First-principles data

| Crystal | Space group | Theory | Result | experimental value |
|---|---|---|---|---|
| YTa$_{2}$O$_{5}$N | Pna2$_{1}$, #33 | r²SCAN | ΔH$_{f}$ -3.06 eV atom⁻¹ | - |
| WMoS4 | P-6m2 | HSE06 | calculated smallest direct gap 1.90 eV | Mo0.5W0.5S2 (alloy, 2H, P63/mmc): smallest direct gap = 1.94 eV (80 K, reflectance spectroscopy) |
| Tl$_{3}$GeO$_{6}$ | Cmc2$_{1}$, #36 | r²SCAN | ΔH$_{f}$ -1.03 eV atom⁻¹ | - |
| KP$_{3}$ | P1, #1 | r²SCAN | ρ$_{calc}$ 1.89 g/cm^3; E$_{compound}$ − E$_{competing}$ phases 23 meV/atom; E$_{coh}$ 3.18 eV atom⁻¹ | - |